Simulation summary

## ZrSnO4 (I41md)
r²SCAN+rVV10 results
remark: doubtful: it includes the strain energy of another functional's geometry
formation energy: -2.9 eV per atom

## Hf₂RhAg₃ (P4mm, no. 99)
r²SCAN-L results
volume: 18 Å³ per atom

## LaBiSc₂O₆ (R3, no. 146)
RPA@r²SCAN results
formation energy: -3.2 eV per atom

## TaNb₂SiC₄ (P3m1, no. 156)
BEEF-vdW results
density of states within about 0.2 eV of the Fermi level: 0.508 states/eV per atom

## MoSi2-type Ti₂Pd
PBEsol+SOC results
density of states within about 0.2 eV of the Fermi level: 0.644 states/eV per atom
mean Fermi velocity: 4.011 10⁵ m/s

## barium oxide (P4₂/mnm, no. 136)
r2SCAN meta-GGA results
density: 4.704 g/cm³
mean distance to the nearest neighbour: 2.574 Å
lattice constant a: 6.975 Å
lattice constant c: 4.450 Å
shortest distance from Ba to another atom: 2.574 Å
measured: BaO (cubic, Fm-3m): density 5.992 g/cm³ (single crystal, 298 K)

## Ta2NiAl3 (P63/mmc)
EAM (force field) results
remark: doubtful: it relaxed to a cell whose proportions differ from the given one's by over 8%
shear modulus (Hill average): 33.89 GPa
Young's modulus (Hill average): 93.16 GPa
elastic constant C11: 166.8 GPa
elastic constant C12: 96.52 GPa
elastic constant C13: 98.65 GPa
elastic constant C33: 193.5 GPa

## LaNiO₄ (P1̄, no. 2), uniaxial [001] strain of +2%, laterally clamped
PET-OMat-S (machine-learned potential) results
energy relative to the unstrained cell: 2.677 meV/atom
uniaxial stress, positive in tension: 3.043 GPa

## indium(I) selenide (P3̄m1, no. 164), (112̄0)-plane biaxial strain: -1.5%, cell clamped out of plane
MACE-MPA-0 (machine-learned potential) results
energy relative to the unstrained cell: 2.498 meV/atom
mean in-plane stress, positive in tension: -0.971 GPa

## Ta₂Ge (I4/mmm, no. 139)
HISS results
density of states within about 0.2 eV of the Fermi level: 0.280 states/eV per atom
mean Fermi velocity: 8.172 10⁵ m/s

## VPt₂Ag (P4/mmm, no. 123)
HSE06 hybrid DFT results
elastic constant C13: 137.8 GPa
elastic constant C33: 250.2 GPa
elastic constant C44: 78.50 GPa
Poisson's ratio (Hill average): 0.325
longitudinal speed of sound in a polycrystal: 4.408 km/s
transverse speed of sound in a polycrystal: 2.246 km/s

## LaYRu₂Co₂B₄ (C222, no. 21), ε_[100] = -0.75%, uniaxial
CHGNet 0.3.0 (machine-learned potential) results
lowest optical phonon at the zone centre (negative if imaginary): 66.23 cm⁻¹

## NiAs-type scandium monotelluride, ε_[11̄00] = -2%, uniaxial
DFT-LDA results
volume: 24 Å³ per atom

## 9R-BaRuO3 (R-3m)
PET-OMat-S (machine-learned potential) results
remark: without LO-TO splitting
highest zone-center phonon frequency: 588 cm⁻¹
measured: highest zone-centre phonon 625 cm⁻¹ (9-layer polytype, single crystal, 300 K, Raman scattering)

## indium nitride, -1.5% isotropic strain within the (101̄0) plane
HSE06 hybrid DFT results
theoretical band gap: 0.7 eV
measured: unstrained InN (P63mc): band gap 0.7 eV (approximate)

## CdSrMgMoO₆ (F4̄3m, no. 216)
MS0 results
volume: 12 Å³ per atom

## HfCrSi₂C₄ (P3m1, no. 156), cell parameters taken from HfTaSi₂C₄
MACE-MPA-0 (machine-learned potential) results
remark: without LO-TO splitting
highest zone-center phonon frequency: 616 cm⁻¹

## NaLiSeO₄ (I4̄, no. 82)
AFQMC results
cohesive energy: 3.886 eV/atom

## Ga₂SiSe (I4̄2d, no. 122), +0.5% isotropic strain within the (100) plane
DFT (PBEsol) results
volume: 23 Å³ per atom

## In3Al2P2Sb3 (R3m)
r2SCAN meta-GGA results
lattice constant a: 4.320 Å
lattice constant c: 53.63 Å
density: 4.745 g/cm³
mean distance to the nearest neighbour: 2.607 Å

## YCuTeS (Cm)
r2SCAN meta-GGA results
remark: doubtful
static dielectric constant: 16

## Sr2Ge4Sb3As (Cm)
PET-OMAD-S (machine-learned potential) results
lowest optical phonon at the zone centre (negative if imaginary): 45.64 cm⁻¹

## BeAg₂TiS₄ (I4̄2m, no. 121)
DFT-LDA results
mean electron effective mass: 2.33 electron masses

## MnCo2Sn (Fm-3m), +1.12% shear strain between [110] and [001]
mBEEF results
net magnetic moment: 1.3 μB per atom
measured: unstrained MnCo2Sn (L2_1 Heusler, Fm-3m): saturation moment per atom 1.25 μB (magnetic measurements)